Simulation summary

PdSi15C16 (#8) was studied in DFT-r2SCAN, where its V/N equals 11 Å^3/atom.
Within r²SCAN+rVV10, BeCa2AsP (#12) is found to have a V/N of 21 Å^3/atom.
BiAsSe3 (#160) was studied in r²SCAN+D4, where its V/N equals 26 Å^3/atom.
CuGe3S8F48 (#12) was studied in r²SCAN+rVV10, where its V/N equals 14 Å^3/atom.
gasparite-(La) (LaAsO4) was studied in r²SCAN+rVV10, where its V/N equals 14 Å^3/atom.
Within r²SCAN+rVV10, ordered AgTe0.5Se1.5 (#9) is found to have a V/N of 23 Å^3/atom.
Mn5Co6Al (Cmmm) was studied in DFT-r2SCAN, where its V/N equals 11 Å^3/atom.
Within r²SCAN+rVV10, HgAg4Ge2S7 (#9) is found to have a V/N of 22 Å^3/atom. Measurements on HgAg4Ge2S7 (Cc) find a volume of 22.32 Å³/atom (diffraction).